First-principles data

Pb1 Sc2 (P63/mmc, #194)
functional: DFT (PBEsol)
density of states within about 0.2 eV of the Fermi energy: 1.641 states/eV per atom

Al2 O6 W1 (P-31m, #162), at 2.5 GPa
functional: HSE06+BSE
binding energy E_b of the lowest-energy direct exciton: 1.005 eV
E_X (lowest bright state): 3.502 eV
refractive index at 589 nm including excitonic effects: 2.323

Se1 Te5 Zr3 (R3, #146)
functional: HSE06+D3(BJ)
V/N: 27.3 Å^3/atom

H6 Hf1 K2 (P-62m, #189), +1.5% biaxial strain in the (0001) plane
functional: DFT (r2SCAN)
remark: without LO-TO splitting
ω_max(Γ): 1399 cm-1

Pb2 Si3 Sn3 (P3m1, #156), +0.5% biaxial strain in the (10-10) plane
functional: DFT (r2SCAN)
V/N: 30.8 Å^3/atom

Pt6 V1 W1 (P-6m2, #187)
functional: DFT (PBEsol)
density of states within about 0.2 eV of the Fermi energy: 0.666 states/eV per atom
modulus of rigidity (Hill average): 114.0 GPa
Young's modulus (Voigt–Reuss–Hill average): 303.0 GPa
elastic stiffness constant C11: 482.4 GPa
elastic stiffness constant C12: 212.6 GPa
elastic stiffness constant C13: 201.2 GPa

Ag2 As1 P1 Sr2 (P-6m2, #187), at 3 GPa
functional: PET-MAD-S 1.6+D3(BJ) (machine-learned potential)
lowest q = 0 optical phonon frequency ν_opt (minus sign if imaginary): 60.76 cm-1

Al1 Ni1 Ru1 Ti1 (F-43m, #216), on the lattice of HfRuNiAl
functional: PET-OMat-S (machine-learned potential)
lowest q = 0 optical phonon frequency ν_opt (minus sign if imaginary): 150.8 cm-1

Se1 V2 (P4/nmm, #129)
functional: HSEsol
density of states within about 0.4 eV of the Fermi energy: 0.569 states/eV per atom

9R-barium ruthenium trioxide
functional: DFT (LDA)
V/N: 13.0 Å^3/atom
observed: volume 13.78 Å³/atom (diffraction)

La1 N1 O2 Y2 (P-3m1, #164)
functional: MACE-MPA-0 (machine-learned potential)
elastic stiffness constant C44: 80.63 GPa
Hill-averaged Poisson ratio: 0.257
longitudinal sound speed in the polycrystalline material: 6.049 km/s
transverse acoustic velocity v_T in polycrystalline form: 3.460 km/s
Debye temperature from elastic wave velocities: 462.6 K

As1 B4 P2 Sb1 (Amm2, #38), at 5 GPa
functional: DFT (PBEsol)
lowest q = 0 optical phonon frequency ν_opt (minus sign if imaginary): 109.3 cm-1
average κ_L at 300 K: 227.1 W m-1 K-1
average κ_L at 300 K (isotopically pure): 269.2 W m-1 K-1

Au1 Cu1 I4 Rb1 Tl1 (C2, #5), -1% uniaxial strain along [100]
functional: DFT (r2SCAN)
strain-induced change in total energy: 0.267 meV per atom
uniaxial stress σ (positive in tension): -0.211 GPa

Al2 Ba1 Bi2 O7 (R32, #155), -1.5% biaxial strain in the (0001) plane
functional: DFT (PBEsol)
remark: without LO-TO splitting
ω_max(Γ): 911 cm-1

Ga2 Li2 Se1 Te3 (C2, #5)
functional: vdW-DF-cx
ΔE_f: -0.67 eV atom⁻¹

Mn2Fe2HfZrSi4 (C222), +5.4% shear strain between [010] and [001]
functional: SevenNet-0 (machine-learned potential)
remark: doubtful: it relaxed to a cell whose proportions differ from the given one's by over 8%
lowest q = 0 optical phonon frequency ν_opt (minus sign if imaginary): 61.41 cm-1

hexagonal trilithium phosphide, at 9 GPa
functional: HSE06@PBE
theoretical lowest direct band-gap energy E_dir: 2.789 eV

Ca1 O6 Sr1 Ti2 (R3, #146)
functional: DFT (r2SCAN)
theoretical E_gap: 4.07 eV

As2 Be1 Cs2 Rb2 (R-3m, #166)
functional: BEEF-vdW
effective mass of electrons: 0.27 m_0

TlSbF6 (C2/m), -1% biaxial strain in the (001) plane
functional: sX-LDA
theoretical lowest direct band-gap energy E_dir: 5.032 eV

Fe1 Mn3 Ni2 (P4/mmm, #123), +1.5% biaxial strain in the (110) plane
functional: DFT (r2SCAN)
theoretical E_gap: 0.00 eV

Rb1 Sb1 Sn1 (R3m, #160)
functional: mBJ
effective mass of electrons: 0.11 m_0

Li2YSbTe2Se2 (P2/m)
functional: WC
remark: doubtful: it includes the strain energy of another functional's geometry
enthalpy of mixing ΔH_mix from the P2/m end members Li2YSbTe4 and Li2YSbSe4: 45.50 meV per atom

Ti2ZnN (Cmcm)
functional: DFT (PBEsol)
V/N: 12.3 Å^3/atom